{"formula": "HgZnF4", "sg": "Cmmm", "xc": "SevenNet-0 (machine-learned potential)", "remark": "without LO-TO splitting", "top optical phonon [cm-1]": 443}
{"formula": "tetragonal Ge6S3Se2Te", "sg": "P4/mmm", "xc": "SevenNet-l3i5 (machine-learned potential)", "remark": "without LO-TO splitting", "top optical phonon [cm-1]": 196}
{"formula": "cubic strontium titanium oxide", "case": "+1% [001] uniaxial strain", "xc": "vdW-DF", "remark": "without LO-TO splitting", "top optical phonon [cm-1]": 495, "experiment": "unstrained SrTiO3 (cubic perovskite, Pm-3m): highest zone-centre phonon 546.1 cm⁻¹ (single crystal, 300 K, FTIR reflectivity)"}
{"formula": "hexagonal Be3TlPBi2", "sg": "P-6m2", "xc": "PET-MAD-S 1.6 (machine-learned potential)", "remark": "without LO-TO splitting", "top optical phonon [cm-1]": 613}
{"formula": "hexagonal boron monoarsenide", "sg": "P-6m2", "xc": "LDA", "remark": "without LO-TO splitting", "top optical phonon [cm-1]": 839, "experiment": "BAs (zinc blende, F-43m): highest zone-centre phonon 697.7 cm⁻¹ (single crystal, Raman spectroscopy)"}
{"formula": "zinc telluride", "case": "-1.5% [110] uniaxial strain", "xc": "PBE", "remark": "without LO-TO splitting", "top optical phonon [cm-1]": 171, "experiment": "unstrained ZnTe (zinc blende, F-43m): highest zone-centre phonon 177 cm⁻¹ (single crystal, 300 K, off-resonance Raman)"}
{"formula": "zinc(II) oxide", "case": "+3% biaxial strain parallel to (0001), zero out-of-plane strain", "xc": "PBEsol", "remark": "without LO-TO splitting", "top optical phonon [cm-1]": 493, "experiment": "ZnO (P63mc): highest zone-centre phonon 552 cm⁻¹ (the silent B1 mode, at 10 K, by inelastic neutron scattering, on a single crystal)"}
{"formula": "tetragonal TaVO5", "sg": "I4mm", "xc": "PBEsol", "remark": "without LO-TO splitting", "top optical phonon [cm-1]": 1012}
{"formula": "L10 NiCu", "case": "(100)-plane biaxial strain: +4.5%", "xc": "PBEsol", "remark": "without LO-TO splitting", "top optical phonon [cm-1]": 248}
{"formula": "tetragonal RuCoAl2", "sg": "P4/mmm", "xc": "PBE", "remark": "without LO-TO splitting", "top optical phonon [cm-1]": 376}
{"formula": "α-germanium monotelluride", "sg": "R3m", "case": "+2.4% uniaxial deformation along [0001], cell otherwise fixed", "xc": "PBEsol", "remark": "without LO-TO splitting", "top optical phonon [cm-1]": 133, "experiment": "unstrained GeTe (rhombohedral, R3m): highest zone-centre phonon 123 cm⁻¹ (A1 mode, Raman)"}
{"formula": "orthorhombic FePt2Mn", "sg": "Pmmm", "xc": "PET-OMat-S (machine-learned potential)", "remark": "not the ground state; without LO-TO splitting", "top optical phonon [cm-1]": 236}